Calculated properties

Q: What does HSE06 hybrid DFT give for CsPbF3 (R3c)?
A: The computed Eg is 4.76 eV.

Task: estimate the r2SCAN meta-GGA result for Fe2Co (P-3m1).
Answer: largest site-resolved magnetic moment 2.95 μB, net magnetization 2.45 T, magnitude of the spin polarization at the Fermi level 32 % and energy by which FM order is favored over the best competing order 267 meV per magnetic atom
When Fe2Co (phase not stated) is measured, the saturation magnetisation is 2.43 T (298 K, saturation induction, approximate composition).

Q: What does DFT (PBE) give for Fe2NiPt (P4/mmm, tetragonal)?
A: The largest site-resolved magnetic moment is 2.83 μB, the net magnetization is 1.51 T, the magnitude of the spin polarization at the Fermi level is 45 % and the energy by which FM order is favored over the best competing order is 60 meV per magnetic atom.
When Fe2NiPt (L1_0, P4/mmm) is measured, the saturation magnetisation is 1.66 T (film on MgO, nominal 25 at.% Ni, SQUID magnetometry).

Task: estimate the DD-r2SCANH with spin-orbit coupling result for Li2AlRhS4 (P2/c, monoclinic).
Answer: computed Eg 2.74 eV

Task: estimate the HSE06 with spin-orbit coupling result for CuGaSiSe4 (I-4, tetragonal).
Answer: HSE06 direct–fundamental gap difference including SOC 0.00 eV and HSE06 energy gap without minus with spin-orbit interaction 0.09 eV

Q: What does PBE+U give for distorted rutile chromous fluoride?
A: The mass density is 3.58 g/cm3.
Measurements on it find a density of 3.79 g/cm³ (monoclinic).

Q: What does r2SCAN+U+rVV10 give for Cs2MoICl5 (C2)?
A: The largest site-resolved magnetic moment is 1.43 μB, the net magnetization is 0.00 T and the energy by which FM order is favored over the best competing order is -1 meV per magnetic atom.

Q: What does r2SCAN meta-GGA give for Mn2Ir (Cmmm, orthorhombic)?
A: The mass density is 12.13 g/cm3, the E_hull (compound itself excluded from the hull) is -21 meV/atom, the cohesive energy of the solid is 4.95 eV atom⁻¹ and the DOS(EF) is 0.26 per eV per atom.

Task: estimate the DFT (PBE) result for Rb2ZnFeO4 (I-4, tetragonal).
Answer: net spin moment 0.00 Bohr magnetons per atom

Q: What does DFT (PBE) give for Ta3Ni2Si3 (Cmcm, orthorhombic) (no spin)?
A: The mass density is 11.04 g/cm3, the cohesive energy of the solid is 6.61 eV atom⁻¹ and the DOS(EF) is 0.44 per eV per atom.

Task: estimate the r2SCAN meta-GGA result for NaGa2H7 (Pc, monoclinic).
Answer: mass density 1.88 g/cm3 and cohesive energy of the solid 2.36 eV atom⁻¹

Q: What does r2SCAN+rVV10 give for Ba2CuO2Cl2 (I4/mmm, tetragonal)?
A: The mass density is 5.35 g/cm3, the E_hull (compound itself excluded from the hull) is -4 meV/atom and the cohesive energy of the solid is 4.84 eV atom⁻¹.

Task: estimate the r2SCAN meta-GGA result for rubidium hexafluorotantalate(V) (RbTaF6) (Fm-3m, cubic).
Answer: static dielectric constant ε0 3.4

Task: estimate the r2SCAN+U result for Cr2VO6 (C2/m).
Answer: mass density 4.80 g/cm3, E_hull (compound itself excluded from the hull) 38 meV/atom and DOS(EF) 0.19 per eV per atom

Task: estimate the r2SCAN+rVV10 result for RbBe2CN3 (Amm2, orthorhombic).
Answer: net spin moment 0.00 Bohr magnetons per atom

Task: estimate the r2SCAN meta-GGA result for CrO3 (Ama2).
Answer: computed smallest direct gap 2.45 eV
Experiment gives it a band gap of 2.0 eV.

Q: What does r2SCAN+rVV10 give for gadolinium trihydroxide (Gd(OH)3) (R3c, rhombohedral)?
A: The mean atomic volume is 10.8 Å^3/atom.
Experimentally, Gd(OH)3 (P63/m) has a volume of 9.00 Å³/atom (diffraction).

Q: What does HSE06 hybrid DFT give for double perovskite bismuth iron chromium oxide?
A: The computed smallest direct gap is 2.59 eV.
In the lab, Bi2FeCrO6 (alloy, R3c) shows a band gap of 2.7 eV (film, optical transmission).

Task: estimate the r2SCAN+U result for ZnW2O4 (Fd-3m, cubic).
Answer: formation energy -1.60 eV atom⁻¹

Task: estimate the DFT (PBE) result for disilver oxide (Ag2O) (Fd-3m, cubic).
Answer: largest site-resolved magnetic moment 0.31 μB, net magnetization 0.12 T, magnitude of the spin polarization at the Fermi level 74 % and energy by which FM order is favored over the best competing order 17 meV per magnetic atom

Q: What does r2SCAN meta-GGA give for MgMn2N2 (I4/mmm, tetragonal)?
A: The mean atomic volume is 11.2 Å^3/atom.

Task: estimate the r2SCAN+rVV10 result for ScSeI (Pmmn, orthorhombic).
Answer: formation energy -1.74 eV atom⁻¹

Task: estimate the r2SCAN meta-GGA result for Cs4Pb9 (I4mm, tetragonal).
Answer: mean atomic volume 47.7 Å^3/atom

Q: What does r2SCAN meta-GGA give for MgMnS2 (Pnnm, orthorhombic)?
A: The mean atomic volume is 17.5 Å^3/atom.

Task: estimate the HSE06 hybrid DFT result for RbNaIn2Te4 (P4/mcc).
Answer: computed Eg 1.50 eV

Task: estimate the r2SCAN meta-GGA result for SrMgMnSb2 (C2, monoclinic).
Answer: computed smallest direct gap 1.00 eV

Task: estimate the DFT-LDA result for BaSn5 (P6/mmm, hexagonal).
Answer: mean atomic volume 28.1 Å^3/atom

Task: estimate the the learned potential PET-MAD, at its own relaxed structure and not DFT's result for RbGaO2 (Cmce, orthorhombic).
Answer: equilibrium volume predicted by a machine-learned interatomic potential 17.42 Å^3/atom, MLIP formation energy (MLIP-relaxed structures) -2.005 eV atom⁻¹ and MLIP energy above competing phases (MLIP-relaxed structures) 7 meV/atom

Q: What does HSE06 hybrid DFT give for B2O2NH (P2_1, monoclinic)?
A: The mean atomic volume is 6.3 Å^3/atom.

Task: estimate the r2SCAN meta-GGA result for NaLiTe (P63/mmc).
Answer: net spin moment 0.00 Bohr magnetons per atom

Task: estimate the r2SCAN+U+rVV10 result for FePdCl6 (C2, monoclinic).
Answer: net spin moment 0.00 Bohr magnetons per atom

Task: estimate the r2SCAN meta-GGA result for Ba2BiF (Cmcm, orthorhombic).
Answer: formation energy -2.32 eV atom⁻¹